First-principles data

Q: What does r2SCAN give for alpha-Mg3Bi2 (P-3m1)?
A: The cohesive energy is 2.25 eV/atom.

Experimentally, Zn2Zr (Fd-3m) has a volume of 16.86 Å³/atom (diffraction).
Q: What does r2SCAN+D3 give for cubic Laves phase Zn<sub>2</sub>Zr?
A: The V/N is 16.2 Å³/atom.

When Sn (Fd-3m) is measured, the C44 is 36.2 GPa (inelastic neutron scattering).
Task: estimate the rev-vdW-DF2 result for gray tin (tin).
Answer: second-order elastic constant C<sub>33</sub> 56.3 GPa, second-order elastic constant C<sub>44</sub> 25.6 GPa and second-order elastic constant C<sub>66</sub> 25.6 GPa

Measurements on BiOI (P4/nmm) find a band gap of 1.71 eV (powder, optical absorption edge).
Q: What does r2SCAN give for matlockite-type bismuth oxyiodide?
A: The theoretical band-gap energy is 1.88 eV.

Experimentally, CdSiO3 (P21/c) has a volume of 12.62 Å³/atom (293 K, diffraction).
Task: estimate the LDA result for monoclinic cadmium metasilicate.
Answer: V/N 12.2 Å³/atom

Task: estimate the revPBE result for potassium red bronze (KMo<sub>3</sub>O<sub>9</sub>).
Answer: length of lattice vector a 16.418 Å, b lattice parameter 7.694 Å, lattice constant c 6.553 Å and lattice angle β 92.65 degrees

Experiment gives MnS (Fm-3m) a = 5.21 Å (NaCl type (B1), 299 K).
Task: estimate the LAK result for α-manganese sulfide.
Answer: length of lattice vector a 5.246 Å

In experiments on SnO (P4/nmm), the formation enthalpy is -66.8 kcal/mol (from crystalline Sn).
Task: estimate the vdW-DF3-opt2 result for alpha-SnO (P4/nmm).
Answer: ΔE<sub>f</sub> -1.43 eV/atom